[Stillinger-Weber (force field)] Hg₄SSeTe₂ (space group Cm): volume = 29.9 Å³/atom
[r2SCAN meta-GGA] thorium disilicide (space group I4/mmm): volume = 20.5 Å³/atom; vs experiment: ThSi2 (P6/mmm): volume 19.35 Å³/atom (diffraction)
[optB88-vdW] rocksalt aluminum arsenide (space group Fm3̄m): volume = 19.0 Å³/atom; vs experiment: AlAs (F-43m): volume 22.67 Å³/atom (diffraction)
[CHGNet 0.3.0+D3(BJ) (machine-learned potential)] cesium sodium yttrium chloride (space group Fm3̄m): volume = 30.8 Å³/atom; vs experiment: volume 30.97 Å³/atom (diffraction)
[r2SCAN+rVV10] PbSi₃C₃Sn (space group P3m1), -0.8% isotropic strain within the (0001) plane: volume = 14.9 Å³/atom
[DFT (PBEsol)] Zr₄VC₅ (space group R3̄m), +1.5% isotropic strain within the (0001) plane: volume = 12.2 Å³/atom
[MACE-MPA-0 (machine-learned potential)] ordered Zr₀.₂₅Hf₀.₇₅O₂ (space group P2/m): volume = 12.9 Å³/atom
[DFT (PBEsol)] In3GaN4 (space group Pm), +1.6% uniaxial strain along [010]: volume = 14.5 Å³/atom